[PET-OMAD-S (machine-learned potential)] trigonal ordered Sn₀.₂₅Ge₀.₇₅ [P3̄m1, No. 164], under biaxial strain of +3% in the (0001) plane (remark: without LO-TO splitting): ω_max(Γ) = 255 cm⁻¹
[DFT-LDA] γ-Ge₃N₄ [Fd3̄m, No. 227], under biaxial strain of +1% in the (111) plane: unit-cell edge length a = 8.228 Å, density ρ = 6.532 g/cm^3, average nearest-neighbor distance = 1.924 Å, minimum distance from Ge to its nearest neighbors = 1.889 Å, d_max from Ge to its first coordination shell = 1.993 Å, out-of-plane strain normal to (111) = -0.345 %; vs experiment: unstrained Ge3N4 (γ, spinel, Fd-3m): a = 8.213 Å, density = 6.57 g/cm³
[DFT (PBE)] tetragonal ordered Si₀.₅Ge₀.₅ [I4̄m2, No. 119]: electronic DOS in a window of about ±0.2 eV centered on the Fermi energy = 0.360 states/eV per atom, Fermi-surface average of vF = 13.40 10⁵ m/s
[vdW-DF-C09] rhombohedral Li₂O₆SbV [R3̄, No. 148]: heat of formation = -2.09 eV per atom
[SevenNet-l3i5 (machine-learned potential)] hexagonal PdSe [P6₃/mmc, No. 194]: structural energy difference relative to the P42/m form = 74.24 meV per atom
[MACE-MPA-0 (machine-learned potential)] AgBiCl₆Cs₂ double perovskite (remark: without LO-TO splitting): ω_max(Γ) = 259 cm⁻¹; vs experiment: highest zone-centre phonon = 280 cm⁻¹ (single crystal, Raman spectroscopy at 532 nm)
[DFT (PBEsol)] trigonal GaIn₂Sb₃ [P3m1, No. 156] (remark: doubtful: it includes the strain energy of another functional's geometry): heat of formation = -0.07 eV per atom
[revTPSS] cubic AsSbSr₃ [Pm3̄m, No. 221], at 1.5 GPa: me* = 0.06 mₑ
[r2SCAN meta-GGA] Zr3HfO8 [P-4m2], +1.5% biaxial strain in the (001) plane: calculated band gap = 4.36 eV
[DFT (PBE)] tetragonal As₂GaIn₄Sb₃ [I4̄m2, No. 119]: lowest optical phonon frequency at Γ (imaginary shown as negative) = 33.16 cm⁻¹
[DFT (PBEsol)] monoclinic CoGePtSi [Pm, No. 6]: calculated band gap = 0.00 eV
[r2SCAN meta-GGA] Li2SrSnS4 [I-42m]: me* = 0.67 mₑ